HSE06 hybrid DFT gives AlBaGeH (P3m1, #156) a calculated minimum direct band gap of 1.64 eV.

r2SCAN meta-GGA predicts that F$_{6}$SiSn (P3, #143) has a high-frequency dielectric constant of 2.49, a lowest optical phonon frequency at Γ of 20 cm⁻¹, a highest Γ-point phonon frequency including LO–TO splitting of 824 cm⁻¹ and a mean infrared-active phonon frequency of 21 cm⁻¹.

Measurements on LaTe (Fm-3m) find a volume of 33.22 Å³/atom (diffraction). PBEsol, at 300 K with vibrations predicts that NaCl-type LaTe has a finite-temperature volume V at 300 K (DFT-PBEsol, vibrations included) of 32.94 A^3/atom.

r2SCAN meta-GGA gives K3TlF4 (R3m) an optical dielectric constant calculated with r2SCAN of 2.46.

HSE06 hybrid DFT predicts that Li$_{2}$O$_{3}$Pb (C2/c, #15) has a total magnetic moment per atom of 0.00 Bohr magnetons per atom.

HSE06 hybrid DFT predicts that Ba$_{2}$O$_{6}$PbW (Fm-3m, #225) has a total magnetic moment per atom of 0.00 Bohr magnetons per atom.

r2SCAN meta-GGA gives SrTe$_{2}$Tl$_{2}$ (P-3m1, #164) a theoretical density of 6.41 g/cm3 and a cohesive energy of 3.11 eV/atom.

r2SCAN+rVV10 gives InS$_{2}$Y (R-3m, #166) a highest hole effective mass in any crystal direction of 0.56 m_0, a splitting between the top two valence bands at the VBM of 1.67 eV, a smallest splitting between the lowest and next conduction bands near the conduction band minimum of 0.08 eV, a minimum splitting between the top two valence bands near the VBM of 1.58 eV and a limited DOS effective mass of electrons of 2.29 m_0.

DFT (PBEsol) gives In$_{2}$LiNb$_{2}$Ti (P4mm, #99) an ω$_{ln}$ of 14.2 meV, a defect-free London length λ$_{L}$ of 61 nm, a superconducting coherence length in the clean limit of 124 nm, a Fermi-surface variation of the superconducting energy gap Δ of 63 %, a λ$_{ep}$⟨(ħω)²⟩ of 212 meV² and a μ₀H_c(0 K) of 33 mT.

In the lab, NaO3V (Cc) shows a volume of 13.74 Å³/atom (diffraction). DFT (PBEsol) predicts that NaO$_{3}$V (R-3, #148) has a V/N of 11.3 A^3/atom.

r2SCAN+U predicts that Li2Ni2TiO5 (C2) has a formation enthalpy of -2.20 eV/atom.

phonons alone in r2SCAN, at 300 K gives AuBi$_{2}$Rh (P-3m1, #164) a mean free path of conduction electrons at 300 K with the r2SCAN meta-GGA of 5.4 nm.